Computed values

Ge$_{5}$Sn in I-4m2 was studied in CHGNet 0.3.0 (machine-learned potential) (remark: doubtful: it relaxed to a cell whose proportions differ from the given one's by over 8%), where its atomic volume equals 25.9 A^3/atom.
Within DFT (LDA), beta-molybdenum digermanide in I4/mmm (-0.5% biaxial strain in the (001) plane) is found to have a density of states within about 0.2 eV of the Fermi energy of 0.259 states/eV per atom and a mean Fermi speed of 4.069 10⁵ m/s.
Eu$_{2}$FeSb$_{2}$ (europium iron antimonide) in P6$_{3}$mc was studied in PBE+U, where its enthalpy of formation equals -0.52 eV/atom.
Within bond-order (force field), zincblende gallium arsenide in F-43m (+1.2% biaxial strain in the (110) plane) is found to have an atomic volume of 23.1 A^3/atom. In the lab, unstrained GaAs (F-43m) shows a volume of 22.59 Å³/atom (diffraction).
MoSiC$_{2}$ in P3m1 was studied in DFT-r2SCAN (remark: doubtful), where its density of states within about 0.2 eV of the Fermi energy equals 0.246 states/eV per atom.
Within MEAM (force field), the Pt-Fe compound PtFe in R-3m (-1% biaxial strain in the (0001) plane) (remark: not the ground state) is found to have an E$_{strain}$ of 3.157 meV atom⁻¹ and an average of the two in-plane principal stresses (tension taken as positive) of -3.808 GPa.
Within DFT-HSE06, NaLiS2 in P63/mmc (+1.5% biaxial strain in the (0001) plane) is found to have a theoretical smallest valence-to-conduction band gap at the same k-point of 2.124 eV.
Within MACE-MPA-0 (machine-learned potential), LaSi$_{2}$TaO$_{8}$ in I-4m2 is found to have an atomic volume of 12.1 A^3/atom.
Within r2SCAN+rVV10, PbSiCSn in Pmm2 (+1% uniaxial strain along [010]) is found to have a density of states within about 0.2 eV of the Fermi energy of 0.253 states/eV per atom and a mean Fermi speed of 9.345 10⁵ m/s.
InGaSe$_{2}$ (indium gallium selenide) in R3m was studied in HSEsol, where its theoretical smallest valence-to-conduction band gap at the same k-point equals 1.010 eV.
Within DFT-r2SCAN, PbSi$_{4}$C$_{5}$ in R3m (-2.4% biaxial strain in the (0001) plane) is found to have an average electron effective mass of 0.39 m₀.
Within PET-OMat-S (machine-learned potential), GaAl$_{2}$Sb$_{3}$ (gallium aluminum antimonide) in Cmcm is found to have an enthalpy of formation of 0.07 eV/atom.